K2FeF5 (Pnma): calculated and measured properties

Volume. Calculations give 14.93 Å³/atom with r²SCAN+U. In the lab it is 15.15 Å³/atom (296 K, diffraction).